Q: What does SevenNet-l3i5 (machine-learned potential) give for monoclinic Y2B2O4SeS (space group Cm, no. 8)?
A: The modulus of rigidity (Hill average) is 19.10 GPa, the Young's modulus E in the Hill approximation is 50.99 GPa, the highest Gamma-point phonon wavenumber of the calculated cell is 1451 cm-1, the formation energy referenced to the Cmc21 phases of YBO2Se and YBO2S is 6.617 meV/atom, the Hill-averaged Poisson ratio is 0.335 and the polycrystalline longitudinal elastic wave velocity v_l is 4.912 km/s.

Measurements on TaB2 (P6/mmm) find a shear modulus of 228 GPa (powder), a Young's modulus of 550 GPa and a Debye temperature of 452 K (calorimetric, low temperature, acoustic modes only convention, low-temperature heat capacity).
Q: What does MACE-MPA-0 (machine-learned potential) give for orthorhombic TaB2 (space group Pmmn, no. 59)?
A: The modulus of rigidity (Hill average) is 165.3 GPa, the Young's modulus E in the Hill approximation is 401.4 GPa, the Hill-averaged Poisson ratio is 0.214, the polycrystalline longitudinal elastic wave velocity v_l is 6.470 km/s, the transverse elastic wave velocity in the polycrystal is 3.903 km/s and the θ_D from the mean sound velocity is 589.9 K.

Q: What does GGA-PBEsol give for triclinic AlAgGeSe3S (space group P1, no. 1)?
A: The modulus of rigidity (Hill average) is 19.87 GPa, the Young's modulus E in the Hill approximation is 50.61 GPa, the highest Gamma-point phonon wavenumber of the calculated cell is 405.6 cm-1, the formation energy referenced to the I-4 phases of AgAlGeSe4 and AgAlGeS4 is 2.444 meV/atom, the Hill-averaged Poisson ratio is 0.274 and the polycrystalline longitudinal elastic wave velocity v_l is 3.649 km/s.

Task: estimate the PET-OMAD-S+D3(BJ) (machine-learned potential) result for orthorhombic Sr3BaCs4As2Sb2 (space group Fmm2, no. 42).
Answer: modulus of rigidity (Hill average) 6.96 GPa, Young's modulus E in the Hill approximation 18.50 GPa, highest Gamma-point phonon wavenumber of the calculated cell 160.4 cm-1, formation energy referenced to the P4mm phases of Cs2Sr2AsSb and Cs2Ba2AsSb 4.062 meV/atom, Hill-averaged Poisson ratio 0.329 and polycrystalline longitudinal elastic wave velocity v_l 2.475 km/s

Task: estimate the SevenNet-l3i5 (machine-learned potential) result for tetragonal PbSr4O5 (space group I4, no. 79).
Answer: modulus of rigidity (Hill average) 44.61 GPa, Young's modulus E in the Hill approximation 111.9 GPa, elastic constant C11 141.6 GPa, elastic constant C12 49.23 GPa, elastic constant C13 41.48 GPa and elastic constant C33 134.8 GPa

Q: What does GGA-PBEsol give for tetragonal WLiRbO4 (space group I-4, no. 82)?
A: The modulus of rigidity (Hill average) is 10.72 GPa, the Young's modulus E in the Hill approximation is 27.46 GPa, the elastic constant C11 is 49.02 GPa, the elastic constant C12 is 12.84 GPa and the elastic constant C13 is 13.25 GPa.

Q: What does PET-OMat-S (machine-learned potential) give for orthorhombic Nb2V2CN3 (space group Pmm2, no. 25)?
A: The modulus of rigidity (Hill average) is 200.3 GPa, the Young's modulus E in the Hill approximation is 496.6 GPa, the Hill-averaged Poisson ratio is 0.240, the polycrystalline longitudinal elastic wave velocity v_l is 9.107 km/s, the transverse elastic wave velocity in the polycrystal is 5.330 km/s and the θ_D from the mean sound velocity is 815.1 K.

Task: estimate the GGA-PBEsol result for Ba4SnSiS8 (space group Pm).
Answer: modulus of rigidity (Hill average) 15.04 GPa, Young's modulus E in the Hill approximation 38.89 GPa, highest Gamma-point phonon wavenumber of the calculated cell 514.7 cm-1, Hill-averaged Poisson ratio 0.293, polycrystalline longitudinal elastic wave velocity v_l 3.527 km/s and transverse elastic wave velocity in the polycrystal 1.907 km/s

Q: What does PET-MAD-S 1.6 (machine-learned potential) give for orthorhombic GaIn4P4Sb (space group Imm2, no. 44)?
A: The modulus of rigidity (Hill average) is 29.39 GPa, the Young's modulus E in the Hill approximation is 76.06 GPa, the Hill-averaged Poisson ratio is 0.294, the calculated Vickers hardness (empirical relation) is 4.438 GPa, the polycrystalline longitudinal elastic wave velocity v_l is 4.527 km/s and the transverse elastic wave velocity in the polycrystal is 2.445 km/s.

Task: estimate the PET-OMat-S (machine-learned potential) result for monoclinic GaIn3As2Sb2 (space group C2/m, no. 12).
Answer: modulus of rigidity (Hill average) 18.32 GPa, Young's modulus E in the Hill approximation 49.01 GPa, Hill-averaged Poisson ratio 0.338, polycrystalline longitudinal elastic wave velocity v_l 3.344 km/s, transverse elastic wave velocity in the polycrystal 1.655 km/s and θ_D from the mean sound velocity 189.0 K

Task: estimate the GAM result for In4PAsSb2 (space group R3m).
Answer: modulus of rigidity (Hill average) 21.80 GPa, Young's modulus E in the Hill approximation 54.48 GPa, elastic constant C11 67.02 GPa, elastic constant C12 22.31 GPa, elastic constant C13 17.61 GPa and elastic constant C33 77.17 GPa

Q: What does PET-MAD-S 1.6 (machine-learned potential) give for cubic AgCa2As (space group Fm-3m, no. 225)?
A: The modulus of rigidity (Hill average) is 23.00 GPa, the Young's modulus E in the Hill approximation is 58.70 GPa, the elastic constant C11 is 88.90 GPa, the elastic constant C12 is 21.16 GPa, the elastic constant C44 is 17.66 GPa and the Hill-averaged Poisson ratio is 0.276.

Q: What does PET-OMat-S (machine-learned potential) give for AgCu2Cl4 (space group I-4)?
A: The modulus of rigidity (Hill average) is 5.33 GPa, the Young's modulus E in the Hill approximation is 14.07 GPa, the elastic constant C11 is 16.24 GPa, the elastic constant C12 is 10.62 GPa, the elastic constant C13 is 11.64 GPa and the elastic constant C33 is 16.65 GPa.

Q: What does GGA-PBEsol give for cubic AgLiNaSb (space group F-43m, no. 216)?
A: The modulus of rigidity (Hill average) is 25.43 GPa, the Young's modulus E in the Hill approximation is 64.50 GPa, the elastic constant C11 is 63.62 GPa, the elastic constant C12 is 37.70 GPa, the elastic constant C44 is 39.84 GPa and the Hill-averaged Poisson ratio is 0.268.

Task: estimate the GFN1-xTB (tight binding) result for rhombohedral Ga5P2As2Sb (space group R3m, no. 160).
Answer: modulus of rigidity (Hill average) 22.70 GPa, Young's modulus E in the Hill approximation 60.56 GPa, elastic constant C11 91.21 GPa, elastic constant C12 54.75 GPa, elastic constant C13 33.91 GPa and elastic constant C33 118.5 GPa

Q: What does PET-OMAD-S (machine-learned potential) give for cubic W5Nb3 (space group Im-3m, no. 229)?
A: The modulus of rigidity (Hill average) is 82.27 GPa, the Young's modulus E in the Hill approximation is 221.3 GPa, the elastic constant C11 is 354.0 GPa, the elastic constant C12 is 180.3 GPa, the elastic constant C44 is 79.36 GPa and the Hill-averaged Poisson ratio is 0.345.